Formula & Space group & Case & lab value & Functional & Result \\
\hline
dhcp silver & - & - & Ag (fcc, Fm-3m): resistivity 1.6 μΩ cm (293 K) & DFT-PBEsol & room-temperature resistivity 1.8 μΩ-cm \\
In$_{2}$AlAs$_{3}$ & I$\bar{4}$m2 & - & - & DFT-PBEsol & B$_{0}$ 61 GPa \\
B2 YCu & - & on the lattice of YAg & - & DFT-PBEsol & average DOS within approximately ±0.2 eV of the Fermi level 0.637 states/eV per atom; average band velocity magnitude at E$_{F}$ 5.403 10⁵ m/s \\
ordered W$_{0.875}$Mo$_{0.125}$ & Pm$\bar{3}$ & - & - & DFT-PBEsol & volume per atom 15.9 Å3/atom \\
Na$_{2}$HgO$_{2}$ & I4/mmm & - & volume 15.58 Å³/atom (diffraction) & DFT-PBEsol & volume per atom 15.4 Å3/atom \\
SiC & Cmmm & - & SiC (3C, F-43m): Debye temperature 1200 K (quoted as acoustic-phonon Debye temperature, approximate); SiC (4H, P63mc): Poisson's ratio 0.14 (single crystal, 298 K); SiC (alpha, P63mc): shear modulus 192 GPa (293 K); SiC (phase not stated): Young's modulus 420 GPa (fibre), longitudinal speed of sound 13.06 km/s (approximate), transverse speed of sound 7220 m/s (ceramic, sintered plate, average of nine points, ultrasonic pulse-echo) & PBE+D3(BJ) & G$_{VRH}$ 56.14 GPa; VRH-averaged elastic modulus E 145.5 GPa; VRH Poisson's ratio 0.296; longitudinal wave velocity of the polycrystalline aggregate 9.133 km/s; isotropic aggregate V$_{S}$ 4.918 km/s; θ$_{D}$^el 672.8 K \\
ordered Cd$_{0.5}$Hg$_{0.5}$Se$_{0.5}$Te$_{0.5}$ & R3m & - & - & r2SCAN0 & computed band gap 1.27 eV \\
NaTaN2 & R-3m & - & - & SevenNet-l3i5 (machine-learned potential) & E$_{f}$ -0.95 eV/atom \\